We ran rVV10 on rock-salt SrSe [Fm-3m] and found that its enthalpy of formation is -2.1 eV atom⁻¹. Experimentally, it has a formation enthalpy of -395.8 kJ/mol (powder, 298.15 K, aqueous solution calorimetry). When cervantite (antimony dioxide) is calculated with HSE06 hybrid DFT, the enthalpy of formation is -1.3 eV atom⁻¹. Measurements on it find a formation enthalpy of -908 kJ/mol for Sb2O4 (orthorhombic). We ran vdW-DF-cx on CaZnOS [P63mc] and found that its enthalpy of formation is -2.0 eV atom⁻¹. When phase II caesium nitrate is calculated with revPBE+D3, the enthalpy of formation is -1.0 eV atom⁻¹. When it is measured, the formation enthalpy is -1.049 eV/atom (298.15 K, National Bureau of Standards evaluation of thermochemical measurements). When K2CuGa3Se6 [C2/c] is calculated with r2SCAN+D4, the enthalpy of formation is -0.9 eV atom⁻¹. When NdB6 [Pm-3m] is calculated with r2SCAN0, the enthalpy of formation is -0.6 eV atom⁻¹. Experiment gives NdB6 (Pm-3m) a formation enthalpy of -327 kJ/mol, or -0.484 eV per atom (at 298 K). When Na3Li(SO4)2·6H2O [No. 161] is calculated with r2SCAN meta-GGA, the enthalpy of formation is -1.5 eV atom⁻¹. When ScOs2 [P63/mmc] is calculated with PET-OMat (a learned potential that was trained on PBE), at its own relaxed structure and not DFT's, the enthalpy of formation is -0.4 eV atom⁻¹. We ran BLYP on skutterudite Ru4LaP12 and found that its enthalpy of formation is -0.6 eV atom⁻¹. When Ca10Ge16B6O51 [No. 32] is calculated with HSEsol, the enthalpy of formation is -2.4 eV atom⁻¹. We ran RPA on B2 ScPt [Pm-3m] (on the r2SCAN structure) and found that its enthalpy of formation is -1.3 eV atom⁻¹. Measurements on ScPt (Pm-3m) find a formation enthalpy of -209.6 kJ/mol, or -1.086 eV/atom. We ran revPBE on Bi2Mo3O12 [P21/c] and found that its enthalpy of formation is -1.7 eV atom⁻¹. When B2 MgY is calculated with DFT (PBE), the enthalpy of formation is -0.1 eV atom⁻¹. Experiment gives it a formation enthalpy of -0.1306 eV/atom (powder). We ran r2SCAN+rVV10 on orthorhombic ZnGeN2 [Pna21] and found that its enthalpy of formation is -0.4 eV atom⁻¹. When Ir3La [No. 166] is calculated with AM05, the enthalpy of formation is -0.5 eV atom⁻¹. We ran r2SCAN-L on alpha-ThC2 [C2/c] and found that its enthalpy of formation is -0.4 eV atom⁻¹. In the lab, it shows a formation enthalpy of -122.2 kJ/mol, or -0.4222 eV/atom (monoclinic, 298 K). When FeGa3 (iron trigallide) [No. 136] is calculated with LAK, the enthalpy of formation is 0.1 eV atom⁻¹. As measured, it has a formation enthalpy of -99.2 kJ/mol (powder, 298 K, direct synthesis calorimetry). When AlNaGe [No. 129] is calculated with B3LYP, the enthalpy of formation is -0.3 eV atom⁻¹. When chalcopyrite ZnSnP2 [I-42d] is calculated with RPBE, the enthalpy of formation is -0.2 eV atom⁻¹. Experiment gives ZnSnP2 (I-42d) a formation enthalpy of -86.6 kJ/mol, or -0.224 eV/atom. We ran RPBE on Sr2V3O18Se5 [No. 62] (remark: it relaxed far from the starting structure) and found that its enthalpy of formation is -1.5 eV atom⁻¹. When rock-salt CaS [Fm-3m] is calculated with DFT (PBEsol), the enthalpy of formation is -2.2 eV atom⁻¹. In experiments on it, the formation enthalpy is -479 kJ/mol. When NiLuC2 [No. 38] is calculated with r2SCAN+D4, the enthalpy of formation is -0.4 eV atom⁻¹. When Cu2CeSi2 [No. 139] is calculated with optB88-vdW, the enthalpy of formation is -0.5 eV atom⁻¹. When FeB-type thorium monosilicide is calculated with PET-MAD (a learned potential that was trained on r2SCAN), at its own relaxed structure and not DFT's, the enthalpy of formation is -0.8 eV atom⁻¹. As measured, it has a formation enthalpy of -128 kJ/mol (orthorhombic, 298 K).